DFT results

GaV2O4 in I41/amd was studied in r2SCAN+U, where its average volume per atom equals 10.5 A^3/atom.
Within DFT (PBE), Cu3Au-type HfRh3 is found to have an average volume per atom of 15.4 A^3/atom. Experimentally, HfRh3 (Pm-3m) has a volume of 14.96 Å³/atom (diffraction).
Within r2SCAN meta-GGA, ScRhGa in Pnma, orthorhombic is found to have an average volume per atom of 16.8 A^3/atom.
La3Ag3As4 in R-3m, rhombohedral was studied in r2SCAN+rVV10, where its average volume per atom equals 24.2 A^3/atom.
Within r2SCAN meta-GGA, K2PdTeO5 in P2_1/m, monoclinic is found to have an average volume per atom of 14.6 A^3/atom.
Within r2SCAN+U, LiNi3Ti2O9 in P1 is found to have an average volume per atom of 9.6 A^3/atom.
PdZrF6 in R-3, rhombohedral was studied in r2SCAN meta-GGA, where its average volume per atom equals 15.5 A^3/atom.
Within r2SCAN+U+rVV10, Mo2Cl7 in Cmm2, orthorhombic is found to have an average volume per atom of 27.3 A^3/atom.
Within r2SCAN meta-GGA, RbHgAs in P6_3/mmc, hexagonal is found to have an average volume per atom of 32.3 A^3/atom.
TaNTe in Pmmn was studied in r2SCAN+rVV10, where its average volume per atom equals 21.1 A^3/atom.
cubic GeTe in Fm-3m, cubic was studied in r2SCAN+D4, where its average volume per atom equals 26.3 A^3/atom. As measured, it has a volume of 27.16 Å³/atom (diffraction).
CrVCl4 in C2/c, monoclinic was studied in r2SCAN+U+rVV10, where its average volume per atom equals 22.2 A^3/atom.